Task: estimate the DFT (r2SCAN) result for monoclinic Sc4SiTe3 (space group P2/c).
Answer: formation enthalpy -1.24 eV/atom

Experimentally, InBiBa2Se5 (Cmc21) has an optical gap of 1.4 eV (powder, 298 K, diffuse reflectance).
Task: estimate the hybrid DFT (HSE06) result for orthorhombic InBiBa2Se5 (space group Cmc21).
Answer: computed electronic band gap 1.78 eV

Task: estimate the DFT (r2SCAN) result for rhombohedral Cr3AlMn2Se8 (space group R-3m).
Answer: crystallographic density Dx 5.06 g/cm3, E_hull (compound itself excluded from the hull) 7 meV/atom and atomization energy per atom 3.83 eV/atom

Task: estimate the DFT (r2SCAN) result for orthorhombic Co5Fe2Si (space group Pbam).
Answer: net magnetic moment μ 1.65 μB/atom

Task: estimate the DFT (r2SCAN) result for the (100) surface of SnS2O6F2 (space group P21/c).
Answer: valence band maximum below the vacuum level 7.08 eV

Task: estimate the Boltzmann equation in r²SCAN result for rhombohedral ScCsTe2 (space group R-3m).
Answer: Wigner coherence term as a fraction of the total lattice thermal conductivity at 300 K (r2SCAN, Boltzmann transport) 3.50 %, highest-to-lowest directional ratio of lattice thermal conductivity κl at 300 K obtained by solving the BTE with r2SCAN force constants 1.29, lowest directional κL at 300 K (r2SCAN, phonon BTE) 1.63 W/mK, mean fractional phonon linewidth at T = 300 K from r²SCAN Boltzmann transport calculations 2.37 % and orientationally averaged κ_lat at 300 K from r2SCAN 1.95 W/mK

Q: What does DFT (r2SCAN) give for trigonal Nb6PbTe8 (space group P-3)?
A: The crystallographic density Dx is 8.02 g/cm3, the E_hull (compound itself excluded from the hull) is 41 meV/atom, the atomization energy per atom is 4.46 eV/atom and the DOS at EF is 0.23 per eV per atom.

Q: What does DFT (r2SCAN) give for monoclinic Zn2Ti4O (space group C2/m)?
A: The net magnetic moment μ is 0.00 μB/atom.

Task: estimate the DFT (r2SCAN) result for clinopyroxene ZnSiO3.
Answer: κL along a at 300 K (BTE, r2SCAN) 2.40 W/mK, phonon thermal conductivity along b at 300 K from r²SCAN Boltzmann transport calculations 2.33 W/mK, κph ∥ c (300 K, BTE, r2SCAN) 5.28 W/mK, phonon mean-free-path at a normalised accumulated thermal conductivity of 0.5 at 300 K (Peierls–Boltzmann equation, r²SCAN) 9.6 nm, direction-averaged phonon thermal conductivity of the isotopically pure crystal at 300 K from the Boltzmann transport equation with r2SCAN 3.59 W/mK and fractional four-phonon contribution to the inverse lifetime of heat-carrying phonons at 300 K from Boltzmann transport theory at the r2SCAN level 15.5 %

Task: estimate the HSEsol result for orthorhombic Ag3Er2CsTe5 (space group Cmcm) (remark: 4f levels left out).
Answer: computed electronic band gap 1.58 eV

Task: estimate the Boltzmann equation in r²SCAN+rVV10 result for hexagonal YRbTe2 (space group P63/mmc).
Answer: Wigner coherence term as a fraction of the total lattice thermal conductivity at 300 K (r2SCAN, Boltzmann transport) 3.28 %, highest-to-lowest directional ratio of lattice thermal conductivity κl at 300 K obtained by solving the BTE with r2SCAN force constants 1.57, lowest directional κL at 300 K (r2SCAN, phonon BTE) 1.97 W/mK, mean fractional phonon linewidth at T = 300 K from r²SCAN Boltzmann transport calculations 1.38 % and average lattice thermal conductivity at 300 K from the Boltzmann transport equation with r2SCAN 2.73 W/mK

When In2Ba2O5 (Ima2) is measured, the volume is 16.97 Å³/atom (diffraction).
Task: estimate the r²SCAN+rVV10 result for brownmillerite In2Ba2O5.
Answer: cell volume per atom 16.8 Å^3/atom